Simulation summary

Na2GeO3 (Cmc21), -1.5% biaxial strain in the (001) plane | DFT-r2SCAN | lattice parameter a: 10.69 Å | length of lattice vector b: 6.115 Å | lattice constant c: 4.953 Å | calculated density: 3.418 g cm⁻³ | mean nearest-neighbour distance: 1.908 Å | minimum distance from Ge to its nearest neighbors: 1.719 Å; vs expt.: Na2GeO3 (Cmc21): a = 10.85, b = 6.21, c = 4.91 Å (diffraction, on the paper's own axes); unstrained Na2GeO3 (Cmc21): density 3.31 g/cm³ (295 K)
ScB2N3 (Cmcm) | DFT (LDA) (remark: doubtful: it includes the strain energy of another functional's geometry) | ΔEf: -1.18 eV per atom
zinc sulfide (ZnS) (P6_222, No. 180) | DFT (LDA) | V/N: 16.9 Å³/atom; vs expt.: ZnS (P63mc): volume 19.81 Å³/atom (diffraction)
Cu2O (Pn-3m) | DFT-PBE | effective mass of electrons: 0.93 m₀; vs expt.: electron mass 1 m_e